{"formula": "Ca8Pd6CuAg", "sg": "Fmm2, No. 42", "case": "under biaxial strain of -4.5% in the (100) plane, other dimensions fixed", "xc": "r²SCAN", "mean nearest-neighbour distance [Å]": 2.761, "shortest Cu–X distance (X in the first shell) [Å]": 2.505, "maximum first-shell Cu–neighbour separation r_max [Å]": 2.505}
{"formula": "Zn2HfSe4", "sg": "I-42m, No. 121", "xc": "MS1", "mean atomic volume [Å³ per atom]": 26.4}
{"formula": "BiInTe3", "sg": "R3m", "xc": "r2SCAN+D4", "hole effective mass (harmonic mean over directions) [m₀]": 0.428}
{"formula": "TiSi2O6", "sg": "C2, No. 5", "case": "shear strain of +1.8% between the [001] and [010] directions", "xc": "rSCAN", "hole effective mass (harmonic mean over directions) [m₀]": 2.651}
{"formula": "AgSnGaF6", "sg": "P3", "case": "+1.5% biaxial strain in the (0001) plane", "xc": "rev-vdW-DF2", "mean atomic volume [Å³ per atom]": 14.0}
{"formula": "Rb2NbI6", "sg": "Fm-3m, No. 225", "xc": "PET-MAD-S 1.6 (machine-learned potential)", "compression modulus [GPa]": 12}
{"formula": "Mn3Ge", "sg": "Pm-3m, No. 221", "case": "+1.5% uniaxial strain parallel to [001]", "xc": "TM", "DOS near EF (about ±0.2 eV) [states/eV per atom]": 1.027, "mean Fermi speed [10⁵ m/s]": 2.059, "spin polarization around the Fermi energy [%]": 44.91, "maximum spin magnetic moment on a single atom [μ_B]": 1.831, "lab value": "Mn3Ge (P63/mmc): ordered moment 2.5 μB (for Mn, roughly, at 100 K, by neutron diffraction, on a powder)"}
{"formula": "alpha-Zn3P2", "sg": "P42/nmc, No. 137", "case": "at 20 GPa", "xc": "GGA-PBEsol", "mean atomic volume [Å³ per atom]": 15.0, "lab value": "Zn3P2 (P42/nmc) at ambient pressure: volume 18.59 Å³/atom (diffraction)"}
{"formula": "SrCuCrS3", "sg": "P21/m, No. 11", "case": "AFM ↑↓↑↓", "xc": "LDA (VWN)+U", "magnetic moment [μB/atom]": 0.00}
{"formula": "HfTiCr4", "sg": "Pmma, No. 51", "case": "-4.5% uniaxial strain parallel to [100]", "xc": "HSE", "mean atomic volume [Å³ per atom]": 13.6}
{"formula": "VNi", "sg": "P4/mmm", "case": "+0.5% uniaxial strain along [001]", "xc": "rSCAN", "DOS near EF (about ±0.2 eV) [states/eV per atom]": 0.883, "mean Fermi speed [10⁵ m/s]": 3.757}
{"formula": "Lu3NiGa2Al3", "sg": "P-62m", "xc": "WC", "DOS near EF (about ±0.2 eV) [states/eV per atom]": 0.273}
{"formula": "MgCd7S4Se4", "sg": "P3m1, No. 156", "xc": "PET-OMat-S (machine-learned potential)", "mean atomic volume [Å³ per atom]": 27.6}
{"formula": "Hf6CoS2", "sg": "P-62m", "xc": "PET-OMat-S (machine-learned potential)", "formation energy [eV atom⁻¹]": -0.64}
{"formula": "Ba2IrCuO6", "sg": "I4/m, No. 87", "case": "+1% (100) biaxial strain", "xc": "GGA-PBEsol", "remark": "doubtful", "magnetic moment [μB/atom]": 0.31}
{"formula": "monoclinic HfO2", "xc": "HSE", "conduction-band effective mass [m₀]": 1.35}
{"formula": "CsK2TlCl4", "sg": "P2/m, No. 10", "xc": "HSE", "lowest photon energy hν with α ≥ 10 μm⁻¹ [eV]": 5.328, "R at 589 nm [%]": 6.806, "RI at 589 nm": 1.706, "absorption index k at 589 nm": 0.000, "RI at 193 nm": 2.042, "absorption index k at 193 nm": 0.879}
{"formula": "Sc3Cu2Ag3", "sg": "P-62m, No. 189", "xc": "r²SCAN", "remark": "doubtful", "C33 [GPa]": 112.7}
{"formula": "Ge4H6Cl10Si4", "sg": "P-1, No. 2", "xc": "HSEsol", "calculated direct band gap [eV]": 4.900}
{"formula": "In5N3As2", "sg": "R3m", "xc": "LDA (VWN)", "calculated band gap Eg [eV]": 0.00}
{"formula": "Sr4Ag3Sn", "sg": "Pmm2, No. 25", "case": "+2% (001) biaxial strain", "xc": "r²SCAN", "remark": "doubtful", "E_strain [meV atom⁻¹]": 3.917}
{"formula": "MnCo3Al2", "sg": "P-3m1, No. 164", "case": "+3% axial strain along [0001] at fixed cross-section", "xc": "PBEsol+DMFT", "maximum long-time d-shell magnetic moment in the paramagnetic phase [μ_B]": 3.271, "max. instantaneous d moment [μ_B]": 3.486}
{"formula": "CaAg2SnTe4", "sg": "I-42m, No. 121", "xc": "PET-OMAD-S (machine-learned potential)", "remark": "without LO-TO splitting", "maximum zone-center phonon frequency (no LO-TO splitting) [1/cm]": 181}
{"formula": "Zr3TaSe8", "sg": "P2/m, No. 10", "xc": "GFN1-xTB (tight binding)", "remark": "doubtful: it relaxed to a cell whose proportions differ from the given one's by over 8%", "mean atomic volume [Å³ per atom]": 22.9}
{"formula": "Ga2Al2Se3S", "sg": "P3m1, No. 156", "case": "at 2 GPa", "xc": "HSE06@PBE", "calculated band gap Eg [eV]": 1.52}
{"formula": "RbNCO", "sg": "R3m, No. 160", "xc": "HSE", "mean atomic volume [Å³ per atom]": 23.5}
{"formula": "Mg3Zn4Se7", "sg": "R3m", "xc": "HLE16", "conduction-band effective mass [m₀]": 0.25}
{"formula": "Re5Ag3", "sg": "Cmm2", "xc": "HSE", "formation energy [eV atom⁻¹]": 0.49}
{"formula": "ScAuSnS4", "sg": "Imma, No. 74", "xc": "PET-OMat-S (machine-learned potential)", "formation energy [eV atom⁻¹]": -0.81}
{"formula": "HfZrPdS6", "sg": "P1, No. 1", "case": "+1% (010) biaxial strain", "xc": "HSEsol", "calculated band gap Eg [eV]": 1.44}
{"formula": "LiMgAsO4", "sg": "I-4, No. 82", "xc": "r²SCAN", "conduction-band effective mass [m₀]": 0.50}
{"formula": "Ba3SnTe4", "sg": "Pmm2", "xc": "r²SCAN", "formation energy [eV atom⁻¹]": -1.62}